First-principles data

When U2PN2 (P-3m1) is calculated with PBEsol+SOC, the electronic DOS in a window of about ±0.2 eV centered on the Fermi energy is 2.199 states/eV per atom, the largest local spin magnetic moment μ$_{spin}$ is 0.393 Bohr magnetons and the magnitude of the largest atomic orbital magnetic moment is 0.590 Bohr magnetons. In experiments on U2PN2 (P-3m1), the ordered moment is 1.7 μB (for U, 4 K, neutron diffraction).
We ran DFT (PBEsol) on Au substituting for Pt in PtAl5 (I4/mcm) (1 in 4) and found that its substitution energy is 1.80 eV.
When RbBi$_{2}$ (Fd$\bar{3}$m, #227) is calculated with DFT (r2SCAN) (remark: doubtful: the k-mesh, or the interpolation on it, may be too coarse), the electronic DOS in a window of about ±0.4 eV centered on the Fermi energy is 0.331 states/eV per atom.
We ran r2SCAN+SOC on the (110) surface of Heusler HfPd2Sn (Fm-3m) (6.9 Å film) (remark: doubtful: it includes the strain energy of another functional's geometry) and found that its surface energy is 1.39 J m⁻².
When Sn incorporated on the Si sublattice (Sn$_{\mathrm{Si}}$) (6-fold site) in ZrNi$_{6}$Si$_{4}$ (P$\bar{6}$m2, #187) (1 out of 12) is calculated with BEEF-vdW, the substitution energy is 1.68 eV.
When a 2D sheet of Bi$_{4}$Sb$_{2}$SeTe$_{8}$ (Cm, #8) (2 layers thick) is calculated with DFT (LDA) (remark: doubtful), the electron affinity χ is 4.66 eV.
We ran N12 on the (101) surface of LaAu2Ag2 (I4/mmm) (11.5 Å film) and found that its work function is 3.87 eV.
When a (100)-oriented Fe$_{4}$Co$_{3}$ surface (I4/mmm, #139) (d$_{slab}$ = 7.0 Å) is calculated with DFT (r2SCAN), the work function is 3.87 eV.
When a (100)-oriented ZnInNO surface (Pca2$_{1}$, #29) (d$_{slab}$ = 11.7 Å) is calculated with DFT (PBEsol), the VBM depth below vacuum is 5.49 eV.
We ran DFT (PBEsol) on a neutral Ge vacancy (next to 1 Ge, 1 Rh and 7 Y) in Y3RhGe3 (P-1) (28-atom cell, from the pure elements) and found that its E$_{f}$ is 3.22 eV.
When Z phase (NbCrN) is calculated with HISS, the electronic DOS in a window of about ±0.4 eV centered on the Fermi energy is 0.275 states/eV per atom.
When MoCoRhCu (I$\bar{4}$m2, #119) is calculated with RPA@r2SCAN, the alloy formation enthalpy from the I4/mmm parent compounds MoRh$_{2}$Cu and MoCo$_{2}$Cu is 9.292 meV per atom.
We ran HISS on ordered Mg$_{0.5}$Cd$_{0.5}$Te (Pmn2$_{1}$, #31) and found that its computed lowest direct bandgap is 2.661 eV.
When Re incorporated on the Mn sublattice (Re$_{\mathrm{Mn}}$) in LaYMn$_{4}$Si$_{4}$ (P4/mmm, #123) (1 out of 12) is calculated with MACE-MPA-0 (machine-learned potential), the substitution energy is 0.39 eV.
When S incorporated on the P sublattice (S$_{\mathrm{P}}$) in CaFeIrP$_{2}$ (I$\bar{4}$m2, #119) (1 out of 10) is calculated with DFT (LDA), the electronic DOS in a window of about ±0.4 eV centered on the Fermi energy is 0.469 states/eV per atom.
When Ir$_{8}$Pt (I4/mmm, #139) is calculated with DFT (r2SCAN), the cell volume per atom is 14.3 A^3/atom.
We ran N12 on a (11$\bar{2}$0)-oriented BaPdNiZn surface (R3m, #160) (d$_{slab}$ = 8.6 Å) and found that its work function is 2.59 eV.
We ran vdW-DF2 on a (0001)-oriented Fe$_{7}$Co$_{2}$ surface (P$\bar{3}$m1, #164) (d$_{slab}$ = 14.6 Å) and found that its work function is 3.65 eV.
When Sb incorporated on the Si sublattice (Sb$_{\mathrm{Si}}$) (site 2 of 2) in Mg$_{3}$Y$_{2}$Si$_{3}$N$_{8}$ (Pm, #6) (1 out of 6) is calculated with DFT (r2SCAN), the substitution energy is 5.72 eV.
When a (001)-oriented LiRuO$_{3}$ surface (Pnma, #62) (d$_{slab}$ = 10.0 Å) is calculated with HSEsol (remark: doubtful), the computed lowest direct bandgap is 0.443 eV.
We ran mBEEF on a neutral Ru-on-Pt antisite in CaRuPtSi2 (I-4m2) (25-atom cell, from the pure elements) (remark: doubtful: it includes the strain energy of another functional's geometry) and found that its E$_{f}$ is 0.84 eV.
When Na incorporated on the Ru sublattice (Na$_{\mathrm{Ru}}$) in RuAl$_{2}$ (I4/mmm, #139) (1 out of 9) is calculated with DFT (r2SCAN), the cell parameter a is 3.142 Å, the c lattice constant is 8.537 Å, the average distance from the impurity site to the 14 nearest atoms is 2.835 Å and the ΔV/V (per-atom volumes) is 2.404 %.
When Ga substituting for Al in Pt5AlSi (P4/mmm) (1 in 4) is calculated with hybrid DFT (HSE06), the electronic DOS in a window of about ±0.4 eV centered on the Fermi energy is 0.330 states/eV per atom.
We ran SOGGA11 on a neutral P interstitial in BaMnPF (P4/nmm) (32-atom cell) (remark: doubtful) and found that its total spin moment m$_{s}$ of the cell is 9.978 Bohr magnetons.